{"compound": "Ge3Bi2Te6", "space_group": "R-3m", "measured": "Ge3Bi2Te6 (R3m): volume = 28.37 Å³/atom (diffraction)", "method": "r²SCAN+rVV10", "cell volume per atom [Å3/atom]": 30.3}
{"compound": "Ga2Al4N3As3", "space_group": "Cm", "system": "uniaxially strained by -1% along [010]", "method": "r²SCAN", "maximum distance from As to its first-shell neighbors [Å]": 2.492, "mean ε_trans [%]": 0.311}
{"compound": "Ti2CuAl", "space_group": "Pmmm", "method": "optB88-vdW", "cell volume per atom [Å3/atom]": 15.2}
{"compound": "C8H8ClNO6", "space_group": "P-1", "measured": "volume = 10.37 Å³/atom (223 K, diffraction)", "method": "HSE06+D3", "cell volume per atom [Å3/atom]": 10.1}
{"compound": "In4AlN5", "space_group": "Cm", "system": "-1.5% biaxial strain in the (001) plane", "method": "r²SCAN", "lattice parameter a [Å]": 11.26, "b lattice parameter [Å]": 3.380, "unit-cell edge length c [Å]": 8.475, "volumetric mass density [g/cm³]": 6.493, "mean nearest-neighbor separation [Å]": 2.044, "shortest In–neighbor distance in the first coordination shell [Å]": 2.138}
{"compound": "GdCu2O4", "space_group": "I41/a", "method": "HSE06", "magnetization M [Bohr magnetons per atom]": 1.14}
{"compound": "W5Al2C3", "space_group": "R-3m", "method": "SevenNet-l3i5 (machine-learned potential)", "formation enthalpy [eV atom⁻¹]": 0.04}
{"compound": "Ag2SiSe2S", "space_group": "Cmc21", "method": "MACE-MPA-0 (machine-learned potential)", "remark": "without LO-TO splitting", "highest Γ-point phonon frequency [cm^-1]": 421}